Simulation summary

According to GAM, Pb₄Ge₃Sn (Amm2) (at 1 GPa) has a volume per atom of 37 Å3/atom.
At the TPSSh level, CaSb (P6₃/mmc) (+3% biaxial strain in the (0001) plane) shows a volume per atom of 34 Å3/atom.
According to DFT-r2SCAN, Ag₄SiCS₆ (Pm) (remark: doubtful) has an electron effective mass m* of 0.48 m0.
At the PBEsol+DMFT level, FeBi₂F₈ (C2/m) (+1.5% biaxial strain in the (001) plane) shows a largest screened d-shell local moment in the paramagnetic phase of 3.921 μB and an instantaneous d-shell moment (maximum over sites) of 3.931 μB.
At the DFT (LDA) level, rock-salt ZrN (Fm-3m) shows an average DOS within approximately ±0.2 eV of the Fermi level of 0.315 states/eV per atom and a mean Fermi velocity ⟨v_F⟩ of 10.61 10⁵ m/s.
According to DFT (LDA), Ir₂Co₇Ni (P3m1) (at 5 GPa) has a computed VBM–CBM gap of 0.0 eV.
At the DFT-r2SCAN level, SnS (Pm-3m) shows a volume per atom of 22 Å3/atom. In experiments on SnS (Pnma), the volume is 24.54 Å³/atom (diffraction).
At the optB88-vdW level, α-MoB₂ shows an average DOS within approximately ±0.2 eV of the Fermi level of 0.522 states/eV per atom and a mean Fermi velocity ⟨v_F⟩ of 6.171 10⁵ m/s.
At the HLE17 level, HgPbSSe (P2/m) (at 1.5 GPa) shows a computed VBM–CBM gap of 0.3 eV.
At the WC level, Ta₃Ir₄Al (P4/mmm) shows a computed VBM–CBM gap of 0.0 eV.
At the DFT-HSE06 level, tetragonal SrWO₄ (+1.5% uniaxial strain along [110]) shows a computed VBM–CBM gap of 6.1 eV.
At the PET-MAD-S 1.6 (machine-learned potential) level, Sc3Al2N5 (I-4m2) shows an E_f of -1.7 eV per atom.